First-principles data

[PBEsol] Nb₂V₂C₃ (niobium vanadium carbide) [No. 12]: cell volume per atom = 11.2 Å^3/atom
[HSE06] Zr₂FePtSbAs [No. 9]: cell volume per atom = 18.8 Å^3/atom
[PBEsol] Ba-Sr-Cd compound BaSrCd₂ [No. 160]: cell volume per atom = 40.1 Å^3/atom
[r²SCAN+D4] AlSiO3 [P-31m]: cell volume per atom = 10.7 Å^3/atom
[rVV10] TaS₂ (tantalum disulphide) [No. 166]: cell volume per atom = 20.4 Å^3/atom [experimental value: TaS2 (Fmm2): volume 35.06 Å³/atom (diffraction)]
[PBEsol] BaCuGe₃ (barium copper germanide) [No. 107]: cell volume per atom = 20.7 Å^3/atom
[r²SCAN0] Y₂Ni₂O₅ (yttrium nickel oxide) [No. 84]: cell volume per atom = 11.2 Å^3/atom
[MACE-MPA-0 (machine-learned potential)] Sr₃PdAl₃Ge₂ (strontium palladium aluminum germanide) [No. 189]: cell volume per atom = 23.6 Å^3/atom
[PBEsol] In₆AlGaSb₈ (indium aluminum gallium antimonide) [No. 38]: cell volume per atom = 33.1 Å^3/atom
[HSE06] Mg₂SeTe [No. 122]: cell volume per atom = 29.8 Å^3/atom
[r2SCAN] Mn-Fe-Co-Pd compound MnFeCoPd [No. 99] (remark: doubtful: it relaxed to a cell whose proportions differ from the given one's by over 8%): cell volume per atom = 13.2 Å^3/atom
[rev-vdW-DF2] ZrTiSe₂S₂ [No. 10]: cell volume per atom = 22.2 Å^3/atom
[PBEsol] Ca₄Fe₄P₄C₃N [No. 107]: cell volume per atom = 13.7 Å^3/atom
[MACE-MPA-0 (machine-learned potential)] Ag-Au-In-Sn compound AgAu₃In₄Sn₄ [No. 215]: cell volume per atom = 25.5 Å^3/atom
[r2SCAN] MoPdSe4 [P21/c] (remark: doubtful: a missing or small moment may come from starting with too little spin, or none): cell volume per atom = 19.6 Å^3/atom
[SevenNet-l3i5 (machine-learned potential)] Y-Ru-Ga compound Y₆RuGa₂ [No. 189]: cell volume per atom = 26.0 Å^3/atom